| formula | symmetry | case | method | remark | result | experimental value |
|---|---|---|---|---|---|---|
| monoclinic K4HClBr2 | P2/m | - | GGA-PBEsol | - | lowest zone-center optical phonon frequency (negative if imaginary) 45.16 1/cm; mean clamped-ion dielectric constant 2.615; long-wavelength refractive index n∞ averaged over polarisation directions 1.617 | - |
| Ca2AgBiTe4 | P2/m | - | AM05 | - | V/N 30.7 A^3/atom | - |
| monoclinic Y5ScSb6 | C2/m | -1.5% (001) biaxial strain | PET-OMat-S (machine-learned potential) | - | E_strained − E_unstrained 3.361 meV/atom; average in-plane stress (tensile positive) -1.236 GPa | - |
| tetragonal Li2TeS4 | I-42m | - | r²SCAN | doubtful: it includes the strain energy of another functional's geometry | heat of formation -0.51 eV per atom | - |
| AgHg2InSe4 | Ama2 | - | r²SCAN | - | heat of formation -0.38 eV per atom | - |
| triclinic C6H10Cl4N4Ni | P-1 | - | HSE06+D3 | - | b-axis length 7.109 Å; cell length c 7.105 Å; theoretical density 1.816 g/cm^3; ⟨dNN⟩ 1.269 Å | - |
| hexagonal CaAgBi | P63mc | at a pressure of 6 GPa | r2SCANh | - | V/N 24.0 A^3/atom | - |
| tetragonal EuNiGe3 | I4mm | - | r²SCAN | - | density of states within about 0.2 eV of the Fermi energy 0.513 states/eV per atom; spin polarisation near the Fermi level 39.31 %; maximum local spin moment 6.438 μ_B | - |
| ScAgZnAl | F-43m | on the lattice of ScCuZnAl | mBEEF | - | density of states within about 0.2 eV of the Fermi energy 0.268 states/eV per atom; mean Fermi speed 8.681 10⁵ m/s | - |
| Hg7In | Fm-3m | - | rVV10 | - | density of states within about 0.2 eV of the Fermi energy 0.202 states/eV per atom | - |
| Fe2Ni7 | P-62m | - | EAM (force field) | - | elastic stiffness coefficient c44 3.49 GPa; isotropic Poisson ratio (VRH) 0.415; isotropic aggregate VP 5.335 km/s; polycrystalline shear wave velocity 2.028 km/s; Debye temperature (elastic) 308.4 K | - |
| TiTa3Co8 | P3m1 | - | GGA-PBEsol | - | density of states within about 0.4 eV of the Fermi energy 1.394 states/eV per atom; spin polarisation near the Fermi level -6.36 %; maximum local spin moment 0.391 μ_B | - |
| tetragonal Cu2ZnO4 | I41/amd | - | GGA-PBEsol | - | V/N 10.9 A^3/atom | - |
| Sc3CoCd | P63/mmc | - | GGA-PBEsol | - | density of states within about 0.2 eV of the Fermi energy 1.217 states/eV per atom | - |
| orthorhombic PtCd4 | Ccce | in the unit cell of PtSn4 | HSE | - | density of states within about 0.2 eV of the Fermi energy 0.320 states/eV per atom | - |
| rhombohedral W2Co3Ni3 | R32 | +2.25% (0001) biaxial strain | r²SCAN | - | V/N 11.9 A^3/atom | - |
| tetragonal LaMnGe | P4/nmm | uniaxial strain ∥ [001]: -1% | GGA-PBEsol | - | density of states within about 0.2 eV of the Fermi energy 0.843 states/eV per atom; spin polarisation near the Fermi level -71.52 %; maximum local spin moment 1.966 μ_B; MAE (positive for easy axis) 0.222 meV/atom; magnetocrystalline anisotropy energy density (positive for an easy axis) 1.746 MJ/m³; orbital magnetic moment of the most magnetic element 0.016 μ_B | unstrained LaMnGe (P4/nmm): ordered moment 2.41 μB (for Mn, 280 K, neutron powder diffraction) |
| monoclinic Mg3Y4Co2 | P2/m | uniaxial strain ∥ [100]: -0.75% | SevenNet-0 (machine-learned potential) | - | V/N 23.9 A^3/atom | - |
| monoclinic GaAl2S3 | C2/m | - | rev-vdW-DF2 | - | calculated minimum direct band gap 1.949 eV | - |
| tetragonal Mn2Pd3 | I4/mmm | ↑↑ spin arrangement | GGA-PBEsol | - | lattice parameter a 3.054 Å; cell length c 15.49 Å; theoretical density 9.868 g/cm^3; ⟨dNN⟩ 2.604 Å | - |
| orthorhombic Mg3SSe2 | Immm | - | MS0 | - | calculated minimum direct band gap 2.671 eV | - |
| orthorhombic InAl3P3Sb | Pmm2 | - | DFT-LDA | - | V/N 23.1 A^3/atom | - |
| cubic SrVF6 | Fm-3m | - | LAK | - | net magnetization 0.12 μB per atom | - |
| orthorhombic Ge3O4 | Pbam | - | HSE | - | calculated minimum direct band gap 2.368 eV | - |